Simulation summary

At the PBE+rVV10L level, monoclinic TiSnS2Se2 [#6] shows a density of states within about 0.2 eV of the Fermi level of 0.264 states/eV per atom.
At the PBEsol level, a (010)-oriented orthorhombic Sr2CuO3 surface [#71] (film 8.0 angstroms in thickness) shows a calculated band gap of 0.5 eV. Experiment gives bulk Sr2CuO3 (single-chain cuprate, Immm) a band gap of 1.5 eV.
According to Stillinger-Weber (force field), Cd2SeS [P-4m2] has an energy of mixing from CdS and CdSe in the F-43m structure of 5.056 meV/atom.
At the PBEsol level, a (11-20)-oriented rhombohedral ScTlSe2 surface [#166] (film 7.8 angstroms in thickness) shows an ionization potential of 4.8 eV.
At the PBE level, a (010)-oriented orthorhombic NbPt2 surface [#71] (film 4.0 angstroms in thickness) (remark: doubtful: it includes the strain energy of another functional's geometry) shows a surface energy of 2.5 J/m².
At the SevenNet-0 (machine-learned potential) level, spinel Co3S4 shows an energy of formation of -0.5 eV per atom. In experiments on it, the formation enthalpy is -359 kJ/mol, or -0.5315 eV/atom (cubic, 298 K).
According to r2SCAN, a (100)-oriented orthorhombic ZrTi2O surface [#65] (film 4.7 angstroms in thickness) has a work function of 3.8 eV.
At the PBEsol level, tetragonal LiSbTe2 [#113] shows a lattice constant a of 7.316 Å and a lattice constant c of 4.346 Å.